Simulation summary

PET-MAD-S 1.6+D3(BJ) (machine-learned potential) predicts that SrMgNBr [No. 166] (remark: without LO-TO splitting) has a highest optical phonon frequency at Γ of 533 cm⁻¹.

DD-r2SCANH+SOC gives CsCdTlF4 [No. 107] a calculated VBM–CBM gap of 7.24 eV.

r2SCAN+D3(BJ) predicts that AgCuSc2S4 [No. 121] has a static relative permittivity of 9.8.

HSE predicts that Cd4SeTe3 [Pmm2] has an atomic volume of 33.7 Å^3/atom.

MACE-MPA-0+D3(BJ) (machine-learned potential) gives CsRbGeBr4 [No. 107] (biaxial ε∥ = -1%, (110) plane) an atomic volume of 37.7 Å^3/atom.

M06-HF predicts that ordered Mg0.25Zn0.75S [No. 215] (biaxial ε∥ = -4.5%, (001) plane) has a calculated VBM–CBM gap of 8.45 eV. Experiment gives Mg0.25Zn0.75S (alloy, P63mc) a band gap of 3.95 eV (film, 300 K, optical transmission).

PBEsol+SOC gives FeIrNi [I4mm] a DOS near EF (about ±0.2 eV) of 1.225 states/eV per atom, a largest atomic spin magnetic moment of 2.259 μB and a maximum absolute local orbital moment of 0.062 μB.

GGA-PBEsol gives Heusler TiCo2Al [Fm-3m] (remark: without LO-TO splitting) a highest optical phonon frequency at Γ of 352 cm⁻¹.